At the r2SCAN level, Li₂HgSnS₂Te₂ (Fmm2) shows an onset of strong absorption (10 per μm) of 2.211 eV, a reflectance at 589 nm of 27.43 %, a refractive index at 589 nm of 3.156, an extinction coefficient at 589 nm of 0.348, a refractive index at 193 nm of 2.024 and an extinction coefficient at 193 nm of 1.879.

At the HSE06 level, LaInHgS₃ (Cmcm) (+0.5% uniaxial strain along [100]) shows a calculated band gap of 1.29 eV.

At the r2SCAN level, La₃Cr₂N₆ (I4/mmm) (spins alternating (110) planes) shows a density of 6.726 g/cm³ and a mean distance to the nearest neighbour of 2.070 Å.

At the SevenNet-0 (machine-learned potential) level, Ba2ZnSeO6 (Fm-3m) (+2.4% uniaxial strain along [001]) shows a volume of 13.3 Å³ per atom.

According to r2SCAN, H₄Pb₂CuO₄Cl₂ (P4mm) has a volume of 14.6 Å³ per atom. As measured, it has a volume of 14.63 Å³/atom (diffraction).

According to PET-OMat-S (machine-learned potential), NaCuGa₂Te₄ (I4̄2m) has a shear modulus (Hill average) of 11.49 GPa, a Young's modulus (Hill average) of 30.99 GPa, an elastic constant C11 of 44.30 GPa, an elastic constant C12 of 29.94 GPa, an elastic constant C13 of 27.54 GPa and an elastic constant C33 of 49.34 GPa.

At the LDA level, Ti4CoCu8Al3 (P4/mmm) shows a net magnetic moment of 0.08 μB per atom.

At the PET-OMat-S (machine-learned potential) level, Ca₂AuP (R3m) shows a volume of 27.4 Å³ per atom.

At the HSE06 level, SrAg₂ (P6/mmm) shows a formation energy of -0.26 eV per atom.

At the MS-PBEl level, Cd₃ZnSe₄ (P4̄3m) shows a volume of 27.9 Å³ per atom.

According to PBEsol, ZrRhAl5 (P4/mmm) (-0.8% biaxial strain in the (100) plane) has a density of states within about 0.2 eV of the Fermi level of 0.327 states/eV per atom, an energy relative to the unstrained cell of 2.007 meV/atom and a mean in-plane stress, positive in tension of -2.293 GPa.

At the HSE06+BSE level, Bi2O3 (R3m) shows a binding energy of the lowest direct exciton of 0.440 eV, an energy of the lowest bright exciton of 3.302 eV and a refractive index at 589 nm with excitons of 2.614. Experimentally, Bi2O3 (P21/c) has a refractive index of 2.48 (at 580 nm).

At the r2SCAN level, CrTa₄NbC₆ (P2/m) shows a calculated band gap of 0.00 eV.

At the HISS level, orthorhombic SrCuO₂ (+1% uniaxial strain along [010]) shows a net magnetic moment of 0.25 μB per atom.

According to r2SCAN, In6NP4As (P3m1) has a shear modulus (Hill average) of 31.85 GPa, a Young's modulus (Hill average) of 83.08 GPa, an elastic constant C11 of 116.2 GPa, an elastic constant C12 of 49.93 GPa, an elastic constant C13 of 41.10 GPa and an elastic constant C33 of 140.4 GPa.

At the r2SCAN level, TaNb₂Si₆ (I2₁2₁2₁) (I212121 order with 33% unlike pairs) shows a volume of 14.5 Å³ per atom.

At the r2SCAN level, CdPb₄Se₅ (I4/mmm) shows a volume of 28.4 Å³ per atom.

According to HSEsol, Fe₂TeS₆ (P4₂/mnm) (at 10 GPa) has a net magnetic moment of 0.26 μB per atom.

At the LDA level, C₂H₁₆Ga₉N (P2₁) shows a calculated smallest direct gap of 1.821 eV.

At the r2SCAN+rVV10 level, C6H12N2PdS4 (P-1) (-3% biaxial strain in the (100) plane, other dimensions held) shows a calculated smallest direct gap of 2.446 eV.

According to PBEsol, NbPt₇ (Fm3̄m) has a density of states within about 0.2 eV of the Fermi level of 0.933 states/eV per atom.

At the r2SCAN+D3(BJ) level, PbBiTe₃ (P3̄1m) (on the lattice of GeBiTe3) shows a density of states within about 0.2 eV of the Fermi level of 0.156 states/eV per atom.

According to TM, PbSn₅S₆ (C2/m) has a calculated band gap of 0.00 eV.

According to r2SCAN, Ag₉Cu (C2/m) (at 4 GPa) has a volume of 16.2 Å³ per atom.